RPBE predicts that rock-salt PbSe (Fm-3m) has a volume per atom of 31 Å^3/atom. Measurements on it find a volume of 28.71 Å³/atom (diffraction).
PBE+U predicts that Ba2VSi2O8 (No. 100) has a net spin moment of 0.1 μB per atom.
DFT-PBE predicts that ordered PbS0.6Te0.4 (No. 139) has a computed minimum direct band gap of 0.276 eV.
MACE-MPA-0 (machine-learned potential) predicts that MnFePtNi (No. 47) has a volume per atom of 13 Å^3/atom.
DFT-PBEsol predicts that Si3CGe2 (No. 156) (-0.5% biaxial strain in the (10-10) plane) has a D(E) averaged from about 0.2 eV below to about 0.2 eV above EF of 0.142 states/eV per atom, a total energy per atom referenced to zero strain of 0.570 meV/atom and an average in-plane stress (σxx + σyy)/2 (tensile > 0) of -1.030 GPa.
r2SCAN+D3(BJ) predicts that ordered Mg0.5Zn0.5 (No. 221) (at 5 GPa) has a D(E) averaged from about 0.2 eV below to about 0.2 eV above EF of 0.281 states/eV per atom and an average band velocity magnitude at EF of 13.04 10⁵ m/s.
DFT-r2SCAN predicts that a two-dimensional crystal of BiIn3Se2Te4 (remark: doubtful) has an electron affinity χ of 5.0 eV.
PET-OMAD-S (machine-learned potential) predicts that NaYAsBr (No. 160) (+2% biaxial strain in the (0001) plane) has a volume per atom of 27 Å^3/atom.